{"compound": "PbHg2SeTe2", "space_group": "P3m1", "method": "r²SCAN", "calculated band gap [eV]": 0.17}
{"compound": "rhombohedral Al6 In1 Sb7", "space_group": "R3", "system": "with the lattice vectors of InGa6Sb7", "method": "HSE06", "calculated band gap [eV]": 1.74}
{"compound": "C12H4P2Se2", "space_group": "P-1", "method": "HSE06+D3(BJ)", "calculated band gap [eV]": 1.19}
{"compound": "NiAs-type niobium monosulfide", "space_group": "P6_3/mmc", "method": "HSE06", "calculated band gap [eV]": 0.00}
{"compound": "tetragonal Si2 W1 Zr2", "space_group": "P4/mbm", "system": "(001) biaxial strain, ε = +2.4%", "method": "HSE06", "calculated band gap [eV]": 0.00}
{"compound": "orthorhombic Ag3 Au2 In2 Ni1", "space_group": "Amm2", "method": "HSE06", "calculated band gap [eV]": 0.00}
{"compound": "trigonal Au1 Ni2", "space_group": "P-3m1", "system": "with the lattice vectors of Rh2Au", "method": "PBEsol", "calculated band gap [eV]": 0.00}
{"compound": "orthorhombic B4 Mg1 Si1", "space_group": "Cmmm", "method": "HSE06", "calculated band gap [eV]": 0.00}
{"compound": "orthorhombic scandium niobate", "space_group": "Cmmm", "system": "-1.6% [100] uniaxial strain", "experiment": "unstrained ScNbO4 (monoclinic wolframite-type, P2/c): band gap = 4.8 eV (powder, UV-vis diffuse reflectance)", "method": "DSH", "calculated band gap [eV]": 4.41}
{"compound": "tetragonal Au1 Li1 Ti1", "space_group": "I4mm", "system": "with the lattice vectors of TiPdAu", "method": "PBEsol", "calculated band gap [eV]": 0.00}
{"compound": "monoclinic As2 O8 Pb1 Ti1", "space_group": "C2/m", "method": "HSE06", "calculated band gap [eV]": 3.91}
{"compound": "orthorhombic Ba3 P1 Sb1", "space_group": "Pmmn", "method": "HSE06", "calculated band gap [eV]": 1.15}